Compound  Space group  System  Theory  Remark  Result  experimental value
ordered Cd0.2Zn0.8O  R3m  biaxial ε_∥ = +3%, (0001) plane  DFT (LDA)  -  calculated E_g^dir 0.173 eV  -
Cu1 Ni4 Ti1  F-43m  -  DFT-PBEsol  doubtful  D(E) averaged from about 0.2 eV below to about 0.2 eV above E_F 0.625 states/eV per atom  -
Ge2 Mg1 Pt1 Sr1  I-4m2  biaxial ε_∥ = +1.5%, (001) plane  DFT (LDA)  -  D(E) averaged from about 0.2 eV below to about 0.2 eV above E_F 0.367 states/eV per atom  -
B1 PbSe  -  biaxial ε_∥ = -1.2%, (110) plane  PET-OMAD-S (machine-learned potential)  -  atomic volume 28.0 Å3/atom  unstrained PbSe (Fm-3m): volume = 28.71 Å³/atom (diffraction)